First-principles data

Within BLYP, SrMn2As2 [P-3m1] is found to have a spin magnetic moment μ_S on the manganese atom of 3.63 μB. Experiment gives it an ordered moment of 3.6 μB (trigonal CaAl2Si2-type, for Mn, neutron diffraction).